First-principles data

| compound | space group | system | theory | remark | result | experiment |
|---|---|---|---|---|---|---|
| ordered In$_{0.5}$Al$_{0.5}$Se | I4/mcm | - | DFT-HSE06 | - | formation energy from the elements -0.81 eV per atom | - |
| Pd$_2$Ni$_4$ZnCd$_5$ | I4/mmm | - | SevenNet-0 (machine-learned potential) | - | transverse wave speed c$_T$ in a polycrystalline solid 1.638 km s⁻¹; Debye temperature from elastic constants 221.8 K | - |
| YIr | P63/mmc | - | HISS | doubtful: it relaxed to a cell whose proportions differ from the given one's by over 8% | density of electronic states g(E) within roughly 0.2 eV on either side of the Fermi level 0.402 states/eV per atom; average electron speed at the Fermi level 4.108 10⁵ m/s | - |
| ordered Mg$_3$Ga$_{0.5}$Al$_{0.5}$ | P4/mmm | - | DFT-HSE06 | doubtful: the k-mesh, or the interpolation on it, may be too coarse | density of electronic states g(E) within roughly 0.2 eV on either side of the Fermi level 0.369 states/eV per atom | - |
| Co3Si | Fm-3m | - | r2SCAN+rVV10 | doubtful: it includes the strain energy of another functional's geometry | formation energy from the elements -0.28 eV per atom | - |
| Sn$_2$Ge$_5$Pb | R3m | - | GFN1-xTB (tight binding) | - | min. optical phonon freq. at Γ (imag. as negative) 20.82 cm-1 | - |
| ordered Mg$_{0.5}$Cd$_{0.5}$Se | P$\bar{4}$m2 | biaxially strained by -0.75% in the (100) plane | DFT-r2SCAN | - | min. optical phonon freq. at Γ (imag. as negative) 39.82 cm-1; average high-frequency dielectric constant 5.203; mean long-wavelength refractive index 2.281 | - |
| Cs$_3$NaTe | Pm$\bar{3}$m | - | PET-MAD-S 1.6 (machine-learned potential) | - | bulk modulus B$_0$ 8 GPa | - |
| TlGa3Al2As6 | P3m1 | - | GFN1-xTB (tight binding) | - | elastic stiffness constant C$_{44}$ 15.76 GPa; ν$_H$ 0.315; speed of sound (longitudinal, polycrystalline) 3.991 km s⁻¹; transverse wave speed c$_T$ in a polycrystalline solid 2.074 km s⁻¹; Debye temperature from elastic constants 237.0 K | - |
| MgCd$_3$S$_3$Se | Pm | - | r2SCAN+D3(BJ)-ATM | - | average electron effective mass 0.18 m0 | - |
| zinc-blende CdSe | - | - | AM05 | - | mean atomic volume 28.6 Å³/atom | CdSe (P63mc): volume 28.05 Å³/atom (diffraction) |
| YGa4ScN6 | P3m1 | - | DFT-HSE06 | doubtful: it includes the strain energy of another functional's geometry | formation energy from the elements -0.82 eV per atom | - |
| rutile IrO$_2$ | - | biaxially strained by -2.4% in the (110) plane | DFT-PBEsol | - | λ$_e$-ph 0.161; average distance an electron travels between collisions at 300 K 16.45 nm | - |
| L12 VPd$_3$ | - | - | DFT-PBEsol | - | elastic stiffness constant C$_{12}$ 168.0 GPa; elastic stiffness constant C$_{44}$ 127.5 GPa; largest local spin magnetic moment μ$_{spin}$ 1.314 Bohr magnetons; ν$_H$ 0.300; speed of sound (longitudinal, polycrystalline) 5.618 km s⁻¹; transverse wave speed c$_T$ in a polycrystalline solid 3.005 km s⁻¹ | VPd3 (I4/mmm): longitudinal speed of sound 5.137 km/s (polycrystal, ultrasonic), transverse speed of sound 2.66 km/s (by ultrasonic measurement, on a polycrystal) |
| RbCsMgBrCl3 | I4mm | - | PET-OMAD-S (machine-learned potential) | - | mean atomic volume 30.5 Å³/atom | - |
| Mg$_2$Cd$_2$ZnTe$_5$ | R3m | - | DFT (LDA) | - | hole effective mass m$_h$* harmonically averaged over directions 0.219 m0 | - |
| CdZn$_4$S$_2$Te$_3$ | R3m | biaxially strained by +1.6% in the (10$\bar{1}$0) plane | SCAN0 | - | theoretical electronic band gap 2.01 eV | - |
| Li2Hg2PSb | R3m | - | DFT-r2SCAN | - | density of electronic states g(E) within roughly 0.2 eV on either side of the Fermi level 0.065 states/eV per atom; G$_{Hill}$ 23.83 GPa; aggregate Young's modulus Y (VRH) 61.26 GPa; elastic stiffness constant C$_{11}$ 78.23 GPa; elastic stiffness constant C$_{12}$ 33.68 GPa; elastic stiffness constant C$_{13}$ 27.99 GPa | - |
| LaYO$_4$ | P1 | - | AM05 | - | average electron effective mass 0.71 m0 | - |
| NaNCO | R3m | - | vdW-DF2 | - | formation energy from the elements -1.20 eV per atom | formation enthalpy -405 kJ/mol, or -1.05 eV/atom (298.15 K, critically evaluated thermochemical data) |
| InGa3P3Sb | R3m | +1% biaxial strain in the (0001) plane | r2SCANh | - | theoretical electronic band gap 0.44 eV | - |
| RbNaTeCl$_6$ | P312 | uniaxial strain ∥ [1$\bar{1}$00]: -2.4% | DFT-r2SCAN | - | lattice parameter a 6.900 Å; c lattice constant 7.160 Å; mass density 2.480 g cm⁻³; average nearest-neighbour interatomic distance 2.665 Å; d$_{min}$(Na–first shell) 2.775 Å; distance from sodium to the furthest atom in its first coordination sphere 2.791 Å | - |
| PbTi2SnO6 | Amm2 | - | BLYP | - | mean atomic volume 15.1 Å³/atom | - |
| Li$_{10}$N$_3$Br | P$\bar{6}$m2 | biaxially strained by +2% in the (0001) plane | DSH | - | theoretical electronic band gap 3.07 eV | - |